First-principles data

Within MACE-MPA-0 (machine-learned potential), Ni2TlS2 (nickel thallium sulfide) in I4/mmm is found to have an enthalpy of formation of -0.32 eV/atom. The (11-20) surface of Al2NP in P3m1 (8.6 Å film) was studied in PBE, where its valence band maximum below the vacuum level equals 5.02 eV. Neutral Al on the P site (site 3 of 3) in Ga4Al2P3As3 in P3m1 (simulation box of 36 atoms) was studied in LDA (remark: doubtful: the moment doesn't fit the electron count, so bands are partly filled on this k-mesh), where its theoretical largest spacing between adjacent energy levels near the Fermi level equals 0.430 eV and its theoretical occupied-unoccupied gap equals 0.000 eV. Within r2SCAN, the (001) surface of CoIr2 in C2/c (8.6 Å film) (remark: doubtful) is found to have a net spin moment of 0.67 μB per atom. Within PET-MAD-S 1.6 (machine-learned potential), Al in I4/mmm is found to have a mean atomic volume of 15.9 Å³ per atom. As measured, Al (Fm-3m) has a volume of 16.41 Å³/atom (diffraction). ordered Na0.25Li0.75H in Pm-3m was studied in PBE, where its relative permittivity ε_r (electronic contribution, averaged over directions) equals 3.803. I substituting for S (6-fold site) in a sheet of Sb2S3 (under -0.5% of biaxial strain in its plane, 16.7% I) was studied in rSCAN (remark: doubtful), where its electron work function equals 5.12 eV. ordered Mo0.5W0.5CrSi4 in P-1 was studied in PBEsol, where its average distance between Mo and its 10 nearest neighbours equals 2.576 Å. The (100) surface of KZn2Ga2 in P4/nmm (6.7 Å film) was studied in PBE, where its surface energy per unit area equals 0.46 J/m2. Within PET-MAD-S 1.6 (machine-learned potential), the (11-20) surface of AlBSb2 in R3m (8.0 Å film) is found to have a surface energy per unit area of 0.60 J/m2. AlB2P3 in Cmc21 was studied in PBE, where its D_calc equals 2.724 g cm⁻³, its mean NN distance equals 2.052 Å, its lattice parameter a equals 10.32 Å, its lattice constant b equals 5.953 Å, its unit-cell edge length c equals 5.617 Å and its average distance between B and its 4 nearest neighbours equals 2.004 Å. Within PBEsol, the (110) surface of HfSiO4 in I41/amd (9.2 Å film) is found to have a valence band maximum below the vacuum level of 7.78 eV. The (100) surface plane of ordered Cs0.5Na1.5O in C2/m (6.7 Å thin film) was studied in PBEsol, where its surface energy per unit area equals 0.22 J/m2. Within PET-OMat-S (machine-learned potential), Te substituting for As (next to 1 Sn and 3 Zn) in ZnSnAs2 in R3m (1 in 14) is found to have an energy of substitution of -0.30 eV. Within MS2, rocksalt hafnium monocarbide in Fm-3m is found to have a density of states within about 0.2 eV of the Fermi energy of 0.131 states/eV per atom. Within PBEsol, the (10-10) surface of TaNb2N3 in R32 (4.4 Å film) is found to have a surface energy per unit area of 3.34 J/m2.